Calculated properties

## Li3MoO3F3 (R3), +1% biaxial strain parallel to (0001)
PBEsol results
remark: without LO-TO splitting
highest zone-center phonon: 913 cm⁻¹

## Al4Te3SeAt4 (P1), at 1 GPa
HSE06+D3 results
remark: without LO-TO splitting
highest zone-center phonon: 402 cm⁻¹

## Mn-Rh compound MnRh2 (C2/m), at the lattice parameters of MnPd2
r2SCAN results
remark: without LO-TO splitting
highest zone-center phonon: 196 cm⁻¹

## wurtzite gallium(III) nitride (P63mc), +4.5% shear, axes [1-100] and [11-20]
Stillinger-Weber (force field) results
remark: without LO-TO splitting
highest zone-center phonon: 867 cm⁻¹
experiment: unstrained GaN (P63mc): highest zone-centre phonon = 692 cm⁻¹ (300 K, inelastic x-ray scattering)

## yttrium ruthenium rhodium carbide YRuRh2C (P4/mmm)
PET-OMat-S (machine-learned potential) results
remark: without LO-TO splitting
highest zone-center phonon: 388 cm⁻¹

## Ag-Cu-Al compound AgCuAl6 (Fm-3m)
PBEsol results
remark: without LO-TO splitting
highest zone-center phonon: 358 cm⁻¹

## ZrSn2S4Se2 (Cm), -0.75% biaxial strain parallel to (010)
r2SCAN+D3(BJ) results
remark: without LO-TO splitting
highest zone-center phonon: 332 cm⁻¹

## Ni-In compound NiIn2 (Fm-3m), (001) plane strained biaxially by +2%, remaining dimensions unchanged
WC results
remark: without LO-TO splitting
highest zone-center phonon: 159 cm⁻¹

## Co-Au compound Co7Au (Fm-3m)
MACE-MPA-0 (machine-learned potential) results
remark: without LO-TO splitting
highest zone-center phonon: 258 cm⁻¹

## Ti-Nb-V-Bi compound TiNbVBi (I4/mmm), +0.5% biaxial strain parallel to (100)
r2SCAN results
remark: without LO-TO splitting
highest zone-center phonon: 252 cm⁻¹

## aluminum tungsten oxide Al6WO12 (R-3), at 2 GPa
PBEsol results
remark: without LO-TO splitting
highest zone-center phonon: 887 cm⁻¹

## Zn2CdHgS3Se (Pm)
Stillinger-Weber (force field) results
remark: without LO-TO splitting
highest zone-center phonon: 436 cm⁻¹